compound, symmetry, system, method, remark, result, lab value
Al₂GaInSb₄, #115, -, PET-OMAD-S+D3(BJ) (machine-learned potential), without LO-TO splitting, highest zone-center phonon 333 cm⁻¹, -
ordered Si₀.₅Ge₀.₁Sn₀.₄, #160, at 2 GPa, optB86b-vdW, -, density of states within about 0.2 eV of the Fermi level 0.027 states/eV per atom, -
RhIrMo₂, #65, -, PET-OMat-S (machine-learned potential), -, bulk modulus 278 GPa, -
AlGa₃NSb₂As, #6, -, optB88-vdW, -, density of states within about 0.4 eV of the Fermi level 0.124 states/eV per atom, -
gamma-InSe, R3m, -1% biaxial strain in the (0001) plane, r2SCAN+D3(BJ), -, lowest optical phonon at the zone centre (negative if imaginary) 40.56 cm⁻¹; mean lattice thermal conductivity at 300 K 8.861 W/(m K); lattice thermal conductivity across the c axis at 300 K 12.51 W/(m K); lattice thermal conductivity along the c axis at 300 K 1.568 W/(m K); mean lattice thermal conductivity at 300 K with a single isotope of each element 9.055 W/(m K), "unstrained InSe (R3m): thermal conductivity = 8.5 W/(m K) (in the basal plane, 295 K, beam-offset time-domain thermoreflectance), thermal conductivity = 0.76 W/(m K) (along c, 295 K, time-domain thermoreflectance); unstrained InSe (γ, R3m): thermal conductivity = 10.42 W/(m K) (in the basal plane)"
Ga₂FeTe₄, #111, -, HSE12s, not the ground state, magnetic moment 0.57 μB per atom, -
La₂N, #164, -, WC, -, density of states within about 0.2 eV of the Fermi level 0.839 states/eV per atom; mean Fermi velocity 3.486 10⁵ m/s, -
ZnCd₄STe₄, #160, "(11-20) biaxial strain, ε = -0.5%", PET-MAD-S 1.6 (machine-learned potential), -, volume 31.6 Å³ per atom, -